At the r²SCAN level, Al5BNP3As2 [Pm] (-1% biaxial strain in the (100) plane) shows a calculated min. direct gap of 0.252 eV.
According to PET-OMat-S (machine-learned potential), trigonal In2Al4N3As3 [P3m1, trigonal] (strained +1.5% in shear between [0001] and [1-100]) has a total energy per atom referenced to zero strain of 0.361 meV per atom and a shear stress component of 0.382 GPa.
At the rSCAN level, monoclinic Y2SSe2 [C2/m, monoclinic] shows a directionally averaged hole effective mass (harmonic mean) of 0.503 m0.
According to PBEsol, Ba2Ir2Al7Cd [P2/m] has an electronic DOS in a window of about ±0.4 eV centered on the Fermi energy of 0.445 states/eV per atom, a Voigt–Reuss–Hill shear modulus of 32.45 GPa, an E_Hill of 81.66 GPa, a VRH Poisson's ratio of 0.258, a longitudinal sound speed in the polycrystalline material of 4.007 km/s and a transverse sound velocity vt of the polycrystalline aggregate of 2.288 km/s.
According to SevenNet-0 (machine-learned potential), rhombohedral BC2V6 [R-3, rhombohedral] ((0001) biaxial strain, ε∥ = +1%, ε⊥ = 0) has a total energy per atom referenced to zero strain of 2.464 meV per atom and an average in-plane stress (σxx + σyy)/2 (tensile > 0) of 3.442 GPa.
According to PBEsol+DMFT, trigonal ZrMo3S5Te3 [P3m1, trigonal] has a maximum long-time d-shell magnetic moment in the paramagnetic phase of 0.074 Bohr magnetons, a highest instantaneous on-site magnetic moment of the d electrons of 1.765 Bohr magnetons and a quasiparticle mass enhancement 1/Z of 1.017.
According to r²SCAN, monoclinic RbInI4O12 [C2, monoclinic] (+1% equibiaxial strain in (001)) has a lattice parameter a of 13.34 Å, a cell length b of 5.609 Å, a c-axis length of 8.972 Å, a ρ_calc of 4.759 g/cc, a mean nearest-neighbor separation of 1.885 Å and a minimum first-shell distance around O of 1.786 Å.
At the r²SCAN level, orthorhombic FePt2Mn [Pmmm, orthorhombic] (remark: not the ground state) shows a magnetization M of 2.04 μB per atom.
According to PBEsol, ilmenite-type ZnSnO3 [R-3] has a Voigt–Reuss–Hill shear modulus of 46.06 GPa, an E_Hill of 126.3 GPa, an elastic constant C11 of 293.8 GPa, an elastic constant C12 of 150.2 GPa and an elastic constant C13 of 99.96 GPa.
According to PET-MAD-S 1.6 (machine-learned potential), tetragonal Ti5Pt3 [P-4m2, tetragonal] has a Voigt–Reuss–Hill shear modulus of 73.46 GPa, an E_Hill of 192.4 GPa, an elastic constant C11 of 283.1 GPa, an elastic constant C12 of 105.3 GPa, an elastic constant C13 of 110.7 GPa and an elastic constant C33 of 298.6 GPa.
At the PBEsol level, cubic BaCaRuInO6 [F-43m, cubic] (remark: not the ground state) shows a lowest optical-branch frequency at the BZ center (negative for an imaginary mode) of -197.1 1/cm.
According to r²SCAN, tetragonal MoNiCuAl [P4mm, tetragonal] has a calculated band gap of 0.00 eV.
According to PBEsol+D3, trigonal AuAgCl6 [P312, trigonal] has a calculated min. direct gap of 0.498 eV.
According to r²SCAN, Cs6TeSO8F2 [F-43m] (-1.5% biaxial strain in the (111) plane) has a mean atomic volume of 24.4 Å3/atom.
According to PBEsol, Cd7In3O2 [Cmmm] has a mean atomic volume of 21.1 Å3/atom.
At the PBEsol level, PdAgZnIn [F-43m] shows a calculated band gap of 0.00 eV.
According to SevenNet-0 (machine-learned potential), triclinic AgGaSO [P1, triclinic] (P1 ordered phase, 55% dissimilar pairs) (remark: doubtful: a label or description may not fit the structure that was computed) has a ΔEf of -0.83 eV atom⁻¹.
According to r²SCAN, orthorhombic Ag2CrSe2F [Pmmn, orthorhombic] (non-spin-polarized) has an electronic DOS in a window of about ±0.4 eV centered on the Fermi energy of 0.776 states/eV per atom and an energy relative to the FM-initialized state of 2139 meV per Cr atom.
According to HSE06, tetragonal BaYFe4P4 [P4/mmm, tetragonal] (at a pressure of 3 GPa) has a calculated band gap of 0.00 eV.
According to r²SCAN+D3(BJ), BiSbSeTe2 [R3m] has a lattice parameter a of 4.253 Å, a c-axis length of 60.83 Å, a ρ_calc of 6.951 g/cc and a mean nearest-neighbor separation of 2.998 Å.
At the CAM-B3LYP level, trigonal PbZn7O8 [P3m1, trigonal] shows a calculated band gap of 5.29 eV.
According to r²SCAN, trigonal Ti3MoAl2 [P-3m1, trigonal] has a lattice parameter a of 4.480 Å, a c-axis length of 5.514 Å, a ρ_calc of 5.087 g/cc and a mean nearest-neighbor separation of 2.692 Å.
According to r²SCAN, orthorhombic Sr4In2Zn6Sn3Ge5 [Fmm2, orthorhombic] ((001) biaxial strain, ε∥ = +1.5%, ε⊥ = 0) has an electronic DOS in a window of about ±0.4 eV centered on the Fermi energy of 0.196 states/eV per atom, a total energy per atom referenced to zero strain of 4.315 meV per atom and an average in-plane stress (σxx + σyy)/2 (tensile > 0) of 1.881 GPa.
At the HSE06 level, monoclinic indium digermanate (-3.6% equibiaxial strain in (100)) shows a mean atomic volume of 12.5 Å3/atom. In the lab, unstrained In2Ge2O7 (C2/m) shows a volume of 12.54 Å³/atom (diffraction).